Pb4O(BO3)(PO4) (P21/c): calculated and measured properties

Volume
- calculated, r²SCAN: 15.34 Å³/atom
- calculated, r2SCAN+rVV10: 14.93 Å³/atom
- measured: 15.17 Å³/atom (296 K, diffraction)